We ran PBE on Li2ZrMoO6 (R3) and found that its volume per atom is 11.0 Å3/atom. Measurements on Nb2CrSe4 (C2/m) find a volume of 19.17 Å³/atom (diffraction). We ran GFN1-xTB (tight binding) on Nb2CrSe4 (C2/m) and found that its volume per atom is 17.1 Å3/atom. When SnSi7C5Ge3 (Pm) is calculated with LDA, the volume per atom is 13.6 Å3/atom. When SnOS (P4/nmm) is calculated with PBE+D3(BJ), the volume per atom is 15.6 Å3/atom. We ran PBEsol on TaNbO5 (Cmcm) and found that its volume per atom is 18.8 Å3/atom. We ran PET-MAD-S 1.6 (machine-learned potential) on TaNbAsP (Imm2) and found that its volume per atom is 16.7 Å3/atom. When SnGeF8 (C2/m) (+1% uniaxial strain along [010]) is calculated with PBE+D3(BJ), the volume per atom is 13.4 Å3/atom. We ran MACE-MPA-0 (machine-learned potential) on TiNbAl6 (C2/m) ((100) biaxial strain, ε = -1%) and found that its volume per atom is 15.3 Å3/atom. When MgZnO2 (P3m1) is calculated with SevenNet-0 (machine-learned potential), the volume per atom is 12.3 Å3/atom. We ran SevenNet-0 (machine-learned potential) on CoRu (R-3m) (remark: not the ground state) and found that its volume per atom is 12.4 Å3/atom. When W3Mo2 (Fmmm) ((001) biaxial strain, ε = -2%) is calculated with PBE, the volume per atom is 15.6 Å3/atom. When NaCrO2 (C2/m) is calculated with r2SCAN+rVV10, the volume per atom is 10.0 Å3/atom. We ran PET-MAD-S 1.6+D3(BJ) (machine-learned potential) on GeSiC2 (R3m) and found that its volume per atom is 11.0 Å3/atom. When W3ReS8 (P-6m2) (at 1.5 GPa) is calculated with PBE+D3(BJ), the volume per atom is 16.9 Å3/atom. Experiment gives Sn (Fd-3m) a volume of 34.19 Å³/atom (diffraction). When alpha-Sn (Fd-3m) is calculated with LAK, the volume per atom is 38.0 Å3/atom. We ran PBE+D3(BJ) on Be4I5Br3 (P1) (pressurized to 1 GPa) and found that its volume per atom is 28.6 Å3/atom. We ran Stillinger-Weber (force field) on Cd2ZnS2Se (P3m1) ((0001) biaxial strain, ε = +2.25%) and found that its volume per atom is 24.8 Å3/atom. We ran SevenNet-0 (machine-learned potential) on YZnGaO4 (R3m) and found that its volume per atom is 12.8 Å3/atom. Experimentally, unstrained MnO (Fm-3m) has a volume of 10.99 Å³/atom (diffraction). When MnO (R-3m) (-0.5% biaxial strain in the (0001) plane) is calculated with PET-OMat-S (machine-learned potential), the volume per atom is 11.4 Å3/atom. When YGaAlN3 (Imm2) is calculated with MACE-MPA-0 (machine-learned potential), the volume per atom is 11.2 Å3/atom. In the lab, Sb (Pm-3m) shows a volume of 31.55 Å³/atom (diffraction). When simple cubic Sb is calculated with rev-vdW-DF2, the volume per atom is 29.9 Å3/atom. Measurements on unstrained ZnS (F-43m) find a volume of 20.51 Å³/atom (diffraction). We ran Stillinger-Weber (force field) on zinc blende ZnS (F-43m) ((001) biaxial strain, ε = -1%) and found that its volume per atom is 19.6 Å3/atom. We ran PBE on Pb3Ge13 (P3m1) and found that its volume per atom is 27.3 Å3/atom. When In3PAs2 (I-4m2) ((001) biaxial strain, ε = +3%) is calculated with LDA, the volume per atom is 27.0 Å3/atom.